Computed values

Calculations on Al2AsInP2 in No. 8 with PET-OMat-S (machine-learned potential) yield an average volume per atom of 23.4 Å^3/atom.

Calculations on Ag2BaGeSe4 in No. 121 with SevenNet-l3i5 (machine-learned potential) yield an average volume per atom of 27.9 Å^3/atom. Measurements on Ag2BaGeSe4 (I222) find a volume of 26.44 Å³/atom (diffraction).

Calculations on GeSiTi10 in No. 12 with r2SCAN meta-GGA yield an average volume per atom of 16.3 Å^3/atom.

Calculations on SSbScSe2 in No. 6 with rVV10 yield an average volume per atom of 26.1 Å^3/atom.

With DFT-LDA, we obtain for BCGa2Zr8 in No. 89 an average volume per atom of 17.0 Å^3/atom.

With vdW-DF-cx, we obtain for CdHgZn2S4 in I-4 an average volume per atom of 22.7 Å^3/atom.

With HSE06+D3(BJ), we obtain for Hf4SSe7 in No. 6 an average volume per atom of 23.7 Å^3/atom.

Calculations on BiCaMgPSr in No. 36 with DFT (PBEsol) yield an average volume per atom of 28.5 Å^3/atom.

Calculations on Co3Fe2Ni3 in No. 2 with r2SCAN meta-GGA yield an average volume per atom of 11.0 Å^3/atom.

Calculations on Ag6AlGaSn8Sr4 in No. 121 with DFT (PBEsol) yield an average volume per atom of 24.6 Å^3/atom.

Calculations on MgPdRhZn in No. 216 with r2SCAN meta-GGA yield an average volume per atom of 14.2 Å^3/atom.

With r2SCAN meta-GGA, we obtain for NiSiTa in No. 189 an average volume per atom of 13.3 Å^3/atom.

With r2SCAN meta-GGA, we obtain for Pt2Ni3 in Pm an average volume per atom of 12.8 Å^3/atom.

With r2SCAN meta-GGA, we obtain for Cu2Ni3Pt2Rh in No. 12 an average volume per atom of 12.4 Å^3/atom.

With EAM (force field), we obtain for Ag2Al15NiTi3 in No. 8 (remark: doubtful: it relaxed to a cell whose proportions differ from the given one's by over 8%) an average volume per atom of 16.7 Å^3/atom.

Calculations on Cu2Mg2Sn2Sr in No. 166 with r2SCAN meta-GGA yield an average volume per atom of 22.5 Å^3/atom.